Calculated properties

At the HSE06 hybrid DFT level, Zn2Sn2Sb3P (space group C2, monoclinic) shows a calculated minimum vertical gap between the valence and conduction bands of 0.64 eV.
At the HSE06 hybrid DFT level, alpha-PbO (space group P4/nmm, tetragonal) shows a calculated minimum vertical gap between the valence and conduction bands of 3.23 eV. Experimentally, it has a smallest direct gap of 2.84 eV (300 K, optical absorption).
According to r2SCANh, La3AgGeS7 (space group P63) has a calculated minimum vertical gap between the valence and conduction bands of 3.02 eV, a crystal density of 4.87 g/cm³ and an energy above the convex hull of competing phases of -37 meV per atom. In experiments on La3AgGeS7 (P63), the band gap is 2.5 eV (hexagonal) and the density is 4.966 g/cm³ (hexagonal, calculated from X-ray cell).
At the r2SCANh level, MgGeAs2 (space group I-42d, tetragonal) shows a calculated minimum vertical gap between the valence and conduction bands of 1.71 eV, a calculated band gap with SOC of 1.66 eV, a crystal density of 4.18 g/cm³ and an energy above the convex hull of competing phases of 5 meV per atom.
At the DFT (PBEsol) level, Dy2FeN3 (space group Immm, orthorhombic) (remark: 4f levels left out) shows a calculated minimum vertical gap between the valence and conduction bands of 0.16 eV.
At the HSE06 hybrid DFT level, In2S5 (space group C2/m) shows a calculated minimum vertical gap between the valence and conduction bands of 1.45 eV.
According to HSE06 hybrid DFT, LaCuSe2 (space group P21/c, monoclinic) has a calculated minimum vertical gap between the valence and conduction bands of 1.72 eV.
At the HSE06 hybrid DFT level, Ba3Ag2S4 (space group C2/m, monoclinic) shows a calculated minimum vertical gap between the valence and conduction bands of 2.64 eV.
According to HSE06 hybrid DFT, Y2O2(O2) (space group C2/m) has a calculated minimum vertical gap between the valence and conduction bands of 5.96 eV and a calculated band gap with SOC of 5.80 eV.
At the HSE06 hybrid DFT level, BiSbTe3 (space group P2/m, monoclinic) shows a calculated minimum vertical gap between the valence and conduction bands of 0.64 eV.
According to HSE06 hybrid DFT, CdBeTe2 (space group I-42d) has a calculated minimum vertical gap between the valence and conduction bands of 2.72 eV and a calculated band gap with SOC of 2.42 eV.
According to HSE06 hybrid DFT, CuV5O12 (space group C2/m, monoclinic) has a calculated minimum vertical gap between the valence and conduction bands of 1.23 eV.
According to HSE06 hybrid DFT, half-Heusler ScPtSb (space group F-43m) has a calculated minimum vertical gap between the valence and conduction bands of 1.30 eV and a calculated band gap with SOC of 0.78 eV.
According to HSE06 hybrid DFT, spinel ZnGa2O4 (space group Fd-3m, cubic) (non-spin-polarized) has a calculated minimum vertical gap between the valence and conduction bands of 4.60 eV and a crystal density of 6.17 g/cm³. When ZnGa2O4 (spinel, Fd-3m) is measured, the density is 6.17 g/cm³ (single crystal).
At the HSE06 hybrid DFT level, sphalerite ZnSe shows a calculated minimum vertical gap between the valence and conduction bands of 2.42 eV. As measured, it has a band gap of 2.58 eV (sphalerite, at Γ).
According to HSE06 hybrid DFT, tetragonal CaWO4 has a calculated minimum vertical gap between the valence and conduction bands of 5.83 eV, a calculated band gap with SOC of 5.79 eV, a crystal density of 6.05 g/cm³ and an energy above the convex hull of competing phases of -115 meV per atom. As measured, CaWO4 (I41/a) has a density of 6.1 g/cm³ (scheelite, single crystal).
At the HSE06 hybrid DFT level, CsNdZnTe3 (space group Cmcm, orthorhombic) (remark: 4f levels left out) shows a calculated minimum vertical gap between the valence and conduction bands of 2.12 eV and a calculated band gap with SOC of 1.89 eV.
According to HSE06 hybrid DFT, Al2Ge2O7 (space group C2/c, monoclinic) has a calculated minimum vertical gap between the valence and conduction bands of 5.56 eV and a calculated band gap with SOC of 5.56 eV.
At the rev-vdW-DF2 level, MoTeSe (space group Pnma, orthorhombic) shows a calculated minimum vertical gap between the valence and conduction bands of 0.94 eV.
At the HSE06 hybrid DFT level, NaYW2O8 (space group C2/m, monoclinic) shows a calculated minimum vertical gap between the valence and conduction bands of 5.16 eV and a calculated band gap with SOC of 5.09 eV.
At the HSE06 hybrid DFT level, ZrIrSb (space group F-43m, cubic) shows a calculated minimum vertical gap between the valence and conduction bands of 2.45 eV and a calculated band gap with SOC of 1.91 eV. Measurements on ZrIrSb (F-43m) find a smallest direct gap of 1.9 eV (powder, diffuse reflectance) and an optical gap of 1.9 eV (diffuse reflectance).
According to HSE06 hybrid DFT, chalcopyrite NaPN2 has a calculated minimum vertical gap between the valence and conduction bands of 6.36 eV.
At the HSE06 hybrid DFT level, ScTaO4 (space group Cmmm) shows a calculated minimum vertical gap between the valence and conduction bands of 4.20 eV.
According to HSE06 hybrid DFT, Ag2SiTe2Se (space group Cmc21) has a calculated minimum vertical gap between the valence and conduction bands of 1.45 eV.
According to HSE06 hybrid DFT, Ba3Sc2MoO9 (space group P-3m1, trigonal) has a calculated minimum vertical gap between the valence and conduction bands of 3.26 eV.
According to HSE06 hybrid DFT, chalcopyrite CuInSe2 has a calculated minimum vertical gap between the valence and conduction bands of 0.75 eV and a calculated band gap with SOC of 0.67 eV. As measured, CuInSe2 (I-42d) has a band gap of 1.01 eV (chalcopyrite, 300 K) and a band gap of 1.0 eV (chalcopyrite, direct).
At the HSE06 hybrid DFT level, HgCd4Te5 (space group R3m, rhombohedral) shows a calculated minimum vertical gap between the valence and conduction bands of 1.02 eV. Experimentally, HgCd4Te5 (alloy, F-43m) has a band gap of 1.05 eV (300 K, optical transmission).
According to HSE06 hybrid DFT, CaO2 (space group C2/c, monoclinic) has a calculated minimum vertical gap between the valence and conduction bands of 5.32 eV.
According to PBE0, NaGdGeO4 (space group Pnma) has a calculated minimum vertical gap between the valence and conduction bands of 6.26 eV, a calculated band gap with SOC of 6.16 eV, a crystal density of 5.25 g/cm³ and an energy above the convex hull of competing phases of -32 meV per atom.
According to HSE06 hybrid DFT, MgSiAsP (space group I212121) has a calculated minimum vertical gap between the valence and conduction bands of 1.89 eV.
At the HSE06 hybrid DFT level, Ga8O5(BO4)(BO3)3 (space group Cm, monoclinic) shows a calculated minimum vertical gap between the valence and conduction bands of 4.82 eV, a crystal density of 4.35 g/cm³ and an energy above the convex hull of competing phases of 6 meV per atom. Experimentally, Ga8O5(BO4)(BO3)3 (C2/m) has a band gap of 4.46 eV (powder, sol-gel synthesis).
According to HSE06 hybrid DFT, Y2MgSe4 (space group Fd-3m, cubic) has a calculated minimum vertical gap between the valence and conduction bands of 2.19 eV, a calculated band gap with SOC of 2.04 eV, a crystal density of 4.37 g/cm³ and an energy above the convex hull of competing phases of 4 meV per atom.